Computed values

Within rev-vdW-DF2, ordered PbS0.375Se0.625 [Pm, monoclinic] is found to have a lattice parameter a of 4.306 Å, a cell parameter along the b axis of 8.611 Å, a length of lattice vector c of 12.21 Å, a ρ of 7.881 g/cm3, an average nearest-neighbor distance of 3.010 Å and a cell angle beta (conventional cell) of 90.01 degrees. ordered LiCl0.8Br0.2 [Immm, orthorhombic] (at p = 7.5 GPa) was studied in PBEsol, where its lattice parameter a equals 3.446 Å, its cell parameter along the b axis equals 4.879 Å, its length of lattice vector c equals 17.22 Å, its ρ equals 2.941 g/cm3, its average nearest-neighbor distance equals 2.400 Å and its shortest Br–neighbor distance in the first coordination shell equals 2.440 Å. MnFeCo3Ni3 [P-4m2] (-1% biaxial strain in the (001) plane) was studied in r²SCAN, where its lattice parameter a equals 3.471 Å, its length of lattice vector c equals 7.379 Å, its ρ equals 8.659 g/cm3, its average nearest-neighbor distance equals 2.455 Å, its shortest Co–neighbor distance in the first coordination shell equals 2.455 Å and its d_max from Co to its first coordination shell equals 2.557 Å. the Au-Cu compound AuCu6 [R-3m, rhombohedral] (-0.5% uniaxial strain parallel to [0001]) was studied in PBEsol, where its lattice parameter a equals 2.634 Å, its length of lattice vector c equals 43.18 Å, its ρ equals 11.10 g/cm3, its average nearest-neighbor distance equals 2.509 Å, its shortest Au–neighbor distance in the first coordination shell equals 2.634 Å and its d_max from Au to its first coordination shell equals 2.728 Å. cubic HfO3Sr was studied in PBEsol, where its lattice parameter a equals 4.096 Å, its ρ equals 7.591 g/cm3, its average nearest-neighbor distance equals 2.218 Å and its shortest interatomic distance involving Hf equals 2.048 Å. In experiments on it, a = 4.08 Å (E2_1 (perovskite type), listed as cubic, diffraction). In experiments on HfO3Sr (orthorhombic perovskite, Pnma), the density is 7.6 g/cm³. Pb2SSe3Sn2 [Pm, monoclinic] (at p = 2 GPa) was studied in rev-vdW-DF2, where its lattice parameter a equals 4.270 Å, its cell parameter along the b axis equals 4.238 Å, its length of lattice vector c equals 11.54 Å, its ρ equals 7.323 g/cm3 and its average nearest-neighbor distance equals 2.770 Å. Within PBEsol, O2Si [C2, monoclinic] (-2% uniaxial strain parallel to [010]) is found to have a lattice parameter a of 7.699 Å, a cell parameter along the b axis of 11.75 Å, a length of lattice vector c of 4.950 Å, a ρ of 1.950 g/cm3, an average nearest-neighbor distance of 1.620 Å and a shortest O–neighbor distance in the first coordination shell of 1.610 Å. In the lab, unstrained O2Si (hexagonal) shows a density of 2650 kg/m³ (298 K). sodium manganese copper fluoride (NaMnCu2F7) [C2/c, monoclinic] was studied in PBE+U, where its lattice parameter a equals 12.56 Å, its cell parameter along the b axis equals 7.685 Å, its length of lattice vector c equals 7.049 Å and its cell angle beta (conventional cell) equals 122.4 degrees. platinum germanide (PtGe2) [Pnnm, orthorhombic] was studied in PBE, where its lattice parameter a equals 5.830 Å, its cell parameter along the b axis equals 6.267 Å, its length of lattice vector c equals 2.991 Å, its ρ equals 10.34 g/cm3, its average nearest-neighbor distance equals 2.533 Å and its shortest Ge–neighbor distance in the first coordination shell equals 2.533 Å. As measured, it has a = 5.779, b = 6.197, c = 2.914 Å (diffraction, on the paper's own axes). ordered MoSe0.5Te1.5 [P3m1, trigonal] (-3% uniaxial strain parallel to [0001]) was studied in rev-vdW-DF2, where its lattice parameter a equals 3.485 Å, its length of lattice vector c equals 13.38 Å, its ρ equals 7.712 g/cm3, its average nearest-neighbor distance equals 2.669 Å, its shortest Se–neighbor distance in the first coordination shell equals 2.568 Å and its d_max from Se to its first coordination shell equals 2.568 Å. Fe2CoNi [Pmmm] was studied in PBEsol, where its lattice parameter a equals 2.481 Å, its cell parameter along the b axis equals 3.478 Å, its length of lattice vector c equals 4.997 Å, its ρ equals 8.831 g/cm3 and its average nearest-neighbor distance equals 2.473 Å. Within r²SCAN, Cs2NaBiI6 [Fm-3m] (-0.75% biaxial strain in the (111) plane) is found to have a lattice parameter a of 12.33 Å, a ρ of 4.464 g/cm3, an average nearest-neighbor distance of 3.320 Å, a shortest Bi–neighbor distance in the first coordination shell of 3.060 Å, a d_max from Bi to its first coordination shell of 3.060 Å and an ε_zz (z normal to the (111) plane) of 0.735 %. Within r²SCAN, MnO3Ti-II ((0001) in-plane biaxial strain of +1.5%) is found to have a lattice parameter a of 5.252 Å, a length of lattice vector c of 13.63 Å, a ρ of 4.615 g/cm3, an average nearest-neighbor distance of 1.926 Å, a shortest Ti–neighbor distance in the first coordination shell of 1.877 Å and a d_max from Ti to its first coordination shell of 1.877 Å. As measured, unstrained MnO3Ti (LiNbO3 structure (MnO3Ti-II), R3c) has a density of 4.68 g/cm³. As measured, unstrained MnO3Ti (R3c) has a = 5.205, c = 13.7 Å. wurtzite AsGa (-2.4% uniaxial strain parallel to [1-100]) was studied in PBEsol, where its lattice parameter a equals 3.947 Å, its length of lattice vector c equals 6.630 Å, its ρ equals 5.285 g/cm3, its average nearest-neighbor distance equals 2.438 Å, its shortest As–neighbor distance in the first coordination shell equals 2.438 Å and its d_max from As to its first coordination shell equals 2.469 Å. Measurements on unstrained AsGa (F-43m) find a density of 5.32 g/cm³ (semi-insulating). Measurements on unstrained AsGa (P63mc) find a = 3.989, c = 6.564 Å (powder). Within rev-vdW-DF2, F4GeMg [Pmn21, orthorhombic] is found to have a lattice parameter a of 3.652 Å, a cell parameter along the b axis of 6.039 Å, a length of lattice vector c of 6.450 Å, a ρ of 4.038 g/cm3 and an average nearest-neighbor distance of 2.008 Å. CdCr3O7 [R-3] was studied in PBE+U, where its lattice parameter a equals 7.790 Å and its length of lattice vector c equals 15.93 Å. Within PBEsol, rock-salt BrCs [Fm-3m, cubic] (at p = 2 GPa) is found to have a lattice parameter a of 6.917 Å, a ρ of 4.271 g/cm3, an average nearest-neighbor distance of 3.459 Å, a shortest Cs–neighbor distance in the first coordination shell of 3.459 Å, a d_max from Cs to its first coordination shell of 3.459 Å and a dilatation ΔV/V of -11.00 %. In the lab, BrCs (Pm-3m) at ambient pressure shows a density of 4.43 g/cm³ (initial density of shock specimen). In the lab, BrCs (β, rock-salt, Fm-3m) at ambient pressure shows a = 7.23 Å. Within PBE, As4K2Ni3Si [C222, orthorhombic] is found to have a lattice parameter a of 5.249 Å, a cell parameter along the b axis of 14.90 Å and a length of lattice vector c of 5.248 Å. molybdenum rhenium sulfide (Mo3ReS8) [Imm2, orthorhombic] was studied in PBE+D3(BJ), where its lattice parameter a equals 3.133 Å, its cell parameter along the b axis equals 24.10 Å, its length of lattice vector c equals 5.452 Å, its ρ equals 5.893 g/cm3, its average nearest-neighbor distance equals 2.392 Å and its shortest Mo–neighbor distance in the first coordination shell equals 2.397 Å. Ge2HfO8Ti [C2/m, monoclinic] was studied in r²SCAN, where its lattice parameter a equals 9.152 Å, its cell parameter along the b axis equals 5.948 Å, its length of lattice vector c equals 4.587 Å, its ρ equals 6.646 g/cm3, its average nearest-neighbor distance equals 1.922 Å and its cell angle beta (conventional cell) equals 90.94 degrees. Within PBE+D3(BJ), niobium tungsten sulfide (NbWS4) [P-6m2, hexagonal] is found to have a lattice parameter a of 3.226 Å, a length of lattice vector c of 12.01 Å, a ρ of 6.213 g/cm3, an average nearest-neighbor distance of 2.436 Å, a shortest W–neighbor distance in the first coordination shell of 2.421 Å and a d_max from W to its first coordination shell of 2.421 Å. palladium rhenium telluride (PdReTe4) [P-3m1, trigonal] (at p = 6 GPa) was studied in rev-vdW-DF2, where its lattice parameter a equals 3.872 Å, its length of lattice vector c equals 10.71 Å, its ρ equals 9.585 g/cm3, its average nearest-neighbor distance equals 2.667 Å, its shortest Te–neighbor distance in the first coordination shell equals 2.651 Å and its d_max from Te to its first coordination shell equals 2.682 Å. tantalum tungsten molybdenum sulfide (TaW2MoS8) [P3m1, trigonal] (-1.5% uniaxial strain parallel to [1-100]) was studied in r2SCAN+D3(BJ), where its lattice parameter a equals 3.175 Å, its length of lattice vector c equals 24.66 Å, its ρ equals 6.884 g/cm3, its average nearest-neighbor distance equals 2.406 Å, its shortest S–neighbor distance in the first coordination shell equals 2.395 Å and its d_max from S to its first coordination shell equals 2.440 Å. the Ti-Ta-Nb-Ru compound TiTaNb5Ru7 [Amm2, orthorhombic] (+1% uniaxial strain parallel to [100]) was studied in PBE, where its lattice parameter a equals 3.110 Å, its cell parameter along the b axis equals 4.442 Å, its length of lattice vector c equals 32.23 Å, its ρ equals 10.45 g/cm3, its average nearest-neighbor distance equals 2.664 Å and its shortest Ru–neighbor distance in the first coordination shell equals 2.570 Å.